As measured, Bi2MoO6 (Pca21) has a volume of 13.62 Å³/atom (diffraction).
Task: estimate the HSE06 result for Bi2MoO6 [Aea2].
Answer: volume 14.3 Å³ per atom

Q: What does r2SCAN+rVV10 give for AgMgGaSe₃ [#8]?
A: The volume is 25.1 Å³ per atom.

Task: estimate the r2SCAN+rVV10 result for Tl₄Ge₇S₃ [#164].
Answer: volume 26.1 Å³ per atom

Task: estimate the r2SCAN+rVV10 result for CdZnInSbTe2 [Pmn21].
Answer: volume 32.4 Å³ per atom

Q: What does r2SCAN+rVV10 give for Ba3Rh [P-31m]?
A: The volume is 48.1 Å³ per atom.

Q: What does r2SCAN+rVV10 give for scandium digermanate (Sc₂Ge₂O₇) [#96]?
A: The volume is 11.5 Å³ per atom.

As measured, Ti2O3 (R-3c) has a volume of 10.44 Å³/atom (diffraction).
Q: What does r2SCAN+U give for Ti2O3 [Pbca]?
A: The volume is 10.6 Å³ per atom.

Q: What does r2SCAN give for LiIn5P4Te2 [R3m]?
A: The volume is 27.9 Å³ per atom.